Calculated properties

Q: What does r²SCAN+U fit to orders, Monte Carlo give for cesium nickel titanium oxide (Cs<sub>4</sub>Ni<sub>2</sub>Ti<sub>2</sub>O<sub>9</sub>) in C2 (transition: Néel)?
A: The Néel temperature T<sub>N</sub> from a fit to the energies of magnetic orderings is 384 K.

Q: What does r²SCAN+U fit to orders, Monte Carlo give for cobalt fluoride (CoF<sub>3</sub>) in P2<sub>1</sub>/c (transition: Néel)?
A: The Néel temperature T<sub>N</sub> from a fit to the energies of magnetic orderings is 400 K.
When CoF3 (R-3c) is measured, the Néel temperature is 460 K.